{"formula": "IrLaLu5Se2", "sg": "Amm2", "xc": "PET-MAD-S 1.6 (machine-learned potential)", "remark": "doubtful: it relaxed to a cell whose proportions differ from the given one's by over 8%", "formation energy [eV per atom]": -0.94}
{"formula": "CuSiTa", "sg": "P63/mmc", "case": "fixed HfCuSi cell", "xc": "DFT-PBEsol", "bulk modulus [GPa]": 141}
{"formula": "CsCl-type MgO", "case": "under 16 GPa pressure", "xc": "WC", "hole mass (harmonic mean over directions) [m_e]": 1.080}
{"formula": "As2CsMg3PZn", "sg": "Pmm2", "case": "ε_biax = -1.5% in the (010) plane", "xc": "DFT-PBEsol", "volume [Å³ per atom]": 24.0}
{"formula": "Ag5Sc4Zr", "sg": "P4/mmm", "xc": "WC", "density of states within about 0.2 eV of the Fermi level [states/eV per atom]": 0.970}
{"formula": "C12H10Cl2ZnN2O4", "sg": "P-1", "case": "uniaxially strained by +1.5% along [100]", "xc": "rVV10", "energy relative to the unstrained cell [meV/atom]": 0.184, "uniaxial stress, positive in tension [GPa]": 0.357}
{"formula": "zircon-type HfO4Si", "case": "uniaxially strained by -0.5% along [001]", "xc": "HSE06+BSE", "remark": "doubtful: the k-points may have missed a band edge, or a crossing of bands", "binding energy of the lowest direct exciton [eV]": 1.071}
{"formula": "BaBi4O12Sr", "sg": "C2/m", "case": "ε_biax = +1.6% in the (001) plane", "xc": "DSH", "calculated band gap [eV]": 3.75}
{"formula": "ordered Hf0.25Ti0.75Si", "sg": "Pmmm", "case": "-3% axial strain along [100] at fixed cross-section", "xc": "DFT (r2SCAN)", "mean distance to the nearest neighbour [Å]": 2.601, "shortest distance from Si to its first shell of neighbours [Å]": 2.571, "longest distance from Si to its first shell of neighbours [Å]": 2.921}
{"formula": "Mg2TaN3", "sg": "C2/c", "case": "+1.5% uniaxial strain along [010]", "xc": "MACE-MPA-0 (machine-learned potential)", "volume [Å³ per atom]": 12.5}
{"formula": "Ir2ScTi", "sg": "P4/mmm", "xc": "RPA@r2SCAN", "remark": "doubtful: it includes the strain energy of another functional's geometry", "formation energy [eV per atom]": -0.97}
{"formula": "Bi6O8Se", "sg": "R-3", "xc": "HLE16", "mean electron effective mass [electron masses]": 0.59}
{"formula": "AlCo2GaPd2Re2", "sg": "P-4m2", "xc": "DFT (r2SCAN)", "calculated band gap [eV]": 0.00}
{"formula": "Ta2W3", "sg": "R-3m", "case": "uniaxially strained by -3% along [0001]", "xc": "LAK", "density of states within about 0.2 eV of the Fermi level [states/eV per atom]": 0.515}
{"formula": "Cr2TaMoC4", "sg": "Pmm2", "case": "+1.5% uniaxial strain along [010]", "xc": "hybrid DFT (HSE06)", "density of states within about 0.2 eV of the Fermi level [states/eV per atom]": 0.288}
{"formula": "Fe2MoNi5", "sg": "I4/mmm", "xc": "PET-OMat-S (machine-learned potential)", "formation energy [eV per atom]": 0.03}
{"formula": "O8Sr3V2", "sg": "C2", "case": "ε_biax = -1.6% in the (001) plane", "xc": "DFT-PBEsol", "lattice constant a [Å]": 9.525, "lattice constant b [Å]": 5.487, "lattice constant c [Å]": 7.461, "density [g/cm³]": 4.637, "mean distance to the nearest neighbour [Å]": 1.883, "shortest distance from V to its first shell of neighbours [Å]": 1.703}
{"formula": "CHfNV", "sg": "R3m", "xc": "DFT (r2SCAN)", "lattice constant a [Å]": 3.096, "lattice constant c [Å]": 15.04, "density [g/cm³]": 10.19, "mean distance to the nearest neighbour [Å]": 2.152}
{"formula": "Sc2GeS4", "sg": "Fd-3m", "xc": "DFT (r2SCAN)", "elastic constant C44 [GPa]": 7.16, "Poisson's ratio (Hill average)": 0.430, "longitudinal speed of sound in a polycrystal [km/s]": 4.949, "transverse speed of sound in a polycrystal [km/s]": 1.729, "elastic Debye temperature [K]": 207.2}
{"formula": "RbPbGeO3F", "sg": "P-6m2", "xc": "DFT-PBEsol", "volume [Å³ per atom]": 19.8}
{"formula": "LaOS", "sg": "Cmce", "measured": "band gap = 2.56 eV (powder, diffuse reflectance)", "xc": "vdW-DF3-opt2", "calculated band gap [eV]": 1.43}
{"formula": "Hf2O8TiZr", "sg": "C2/m", "case": "ε_biax = +1.5% in the (001) plane", "xc": "MACE-MPA-0 (machine-learned potential)", "volume [Å³ per atom]": 12.5}
{"formula": "As2B3InN2", "sg": "Cm", "case": "under 3 GPa pressure", "xc": "hybrid DFT (HSE06)", "density of states within about 0.2 eV of the Fermi level [states/eV per atom]": 0.150}
{"formula": "GeLaPZn2", "sg": "Cmcm", "xc": "DFT (r2SCAN)", "density of states within about 0.2 eV of the Fermi level [states/eV per atom]": 0.206}
{"formula": "MgTe", "sg": "I4/m", "measured": "MgTe (P63mc): volume = 33.00 Å³/atom (diffraction)", "xc": "SevenNet-l3i5 (machine-learned potential)", "volume [Å³ per atom]": 32.2}
{"formula": "As2S2Se", "sg": "R-3m", "case": "ε_biax = +0.75% in the (0001) plane", "xc": "DFT (r2SCAN)", "mean electron effective mass [electron masses]": 0.19}
{"formula": "AgBaGaMg", "sg": "R3m", "xc": "PET-OMAD-S (machine-learned potential)", "remark": "without LO-TO splitting", "highest zone-center phonon frequency [cm⁻¹]": 263}
{"formula": "La2O6SnSr", "sg": "R-3", "case": "fixed CaLa2SnO6 cell", "xc": "hybrid DFT (HSE06)", "calculated band gap [eV]": 5.82}
{"formula": "OSiSr3", "sg": "Imma", "case": "ε_biax = +1% in the (100) plane", "measured": "unstrained OSiSr3 (Pnma): volume = 25.54 Å³/atom (diffraction)", "xc": "DFT-PBEsol", "volume [Å³ per atom]": 25.2}
{"formula": "3R-S2W", "sg": "R3m", "case": "+4.5% [1-100]/[11-20] shear strain", "measured": "S2W (single-layer 2H, P63/mmc): hole mass = 0.45 m_e (monolayer, doped, 85 K, ARPES)", "xc": "DFT (LDA)", "hole mass (harmonic mean over directions) [m_e]": 0.729, "energy relative to the unstrained cell [meV/atom]": 11.00, "shear stress [GPa]": 4.621}
{"formula": "V2NiAs", "sg": "P21/m", "xc": "DFT (r2SCAN)", "volume [Å³ per atom]": 13.2}
{"formula": "lithium niobate-type MgO3Ti", "case": "uniaxially strained by +1.5% along [1-100]", "measured": "unstrained MgO3Ti (R-3): band gap = 3.7 eV (298 K)", "xc": "DD-RSH-CAM", "calculated band gap [eV]": 6.62}